Calculated properties

At the PET-MAD-S 1.6 (machine-learned potential) level, Cu<sub>2</sub>ZnI<sub>4</sub> (I-42m, #121) (remark: without LO-TO splitting) shows a highest Γ-point phonon frequency of 177 cm^-1.
According to DFT (r2SCAN), K<sub>3</sub>AuSeS (R3c, #161) has a static dielectric constant κ of 6.
According to DFT (LDA), Ti5NbAl2C4 (P3m1) (remark: doubtful: it includes the strain energy of another functional's geometry) has an E<sub>f</sub> of -0.8 eV atom⁻¹.
At the evGW0@r²SCAN level, h-BN (P6<sub>3</sub>/mmc, #194) (+3.6% strain applied along the [1-100] axis) shows a calculated min. direct gap of 6.412 eV. Measurements on BN (hexagonal layered, P63/mmc) find a smallest direct gap of 6.36 eV (film, 300 K, photocurrent excitation spectroscopy).
At the DFT (PBEsol) level, MgMnC<sub>2</sub>O<sub>6</sub> (R-3, #148) (-1.5% biaxial strain parallel to (10-10)) shows an atomic volume of 9 Å^3/atom.
At the DFT (PBEsol) level, Ca<sub>2</sub>AlNbO<sub>6</sub> (I4/m, #87) shows a calculated min. direct gap of 3.474 eV.
At the DFT (PBEsol) level, AuMgCu2 (No. 123) shows a lowest zone-center optical phonon frequency (negative if imaginary) of 116.5 cm^-1, a basal-plane resistivity due to electron-phonon scattering at room temperature of 4.157 μΩ cm, a ρ<sub>ph</sub>(300 K) along c of 4.129 μΩ cm, an electron-phonon coupling parameter of 0.229 and an electronic mean free path at room temperature of 20.16 nm.
According to DFT (LDA), Sc<sub>2</sub>In<sub>2</sub>AlN<sub>5</sub> (R-3m, #166) has an electron effective mass m* of 0.42 m_0.
At the hybrid DFT (HSE06) level, ordered Sn<sub>0.6</sub>Ge<sub>0.4</sub> (Imm2, #44) (pressurized to 1 GPa) shows an electronic DOS in a window of about ±0.2 eV centered on the Fermi energy of 0.029 states/eV per atom.
According to DFT (PBEsol), In<sub>3</sub>AlP<sub>2</sub>As<sub>2</sub> (Cmm2, #35) has an atomic volume of 25 Å^3/atom.
At the hybrid DFT (HSE06) level, Y2Ag2TeSSe2 (Cm) shows a calculated energy band gap of 1.6 eV.
According to DFT (PBEsol), CdAl<sub>2</sub>Se<sub>4</sub> (P-42m, #111) has an atomic volume of 25 Å^3/atom. Measurements on CdAl2Se4 (I-4) find a volume of 25.20 Å³/atom (diffraction).
At the DFT (r2SCAN) level, Sc<sub>2</sub>SbBi (P6<sub>3</sub>/mmc, #194) (pressurized to 4 GPa) shows a lowest zone-center optical phonon frequency (negative if imaginary) of 62.82 cm^-1.
At the DFT (PBEsol) level, CsNa2Sc3Se6 (Cm) shows a lowest zone-center optical phonon frequency (negative if imaginary) of 65.72 cm^-1, an average ε<sub>∞</sub> of 7.196 and a directionally averaged long-wavelength refractive index of 2.683.
According to MN15, ordered Sc<sub>0.5</sub>In<sub>0.5</sub>N (I4<sub>1</sub>/amd, #141) (-0.75% biaxial strain parallel to (001)) has a calculated energy band gap of 3.9 eV.
According to DFT (PBEsol), Ti<sub>2</sub>CoS<sub>3</sub> (P6<sub>3</sub>22, #182) (remark: not the ground state; doubtful: the cell and its end members may not have kept one structure) has an energy relative to the composition-weighted average of TiS and CoS in their P63/mmc forms of 107.8 meV atom⁻¹.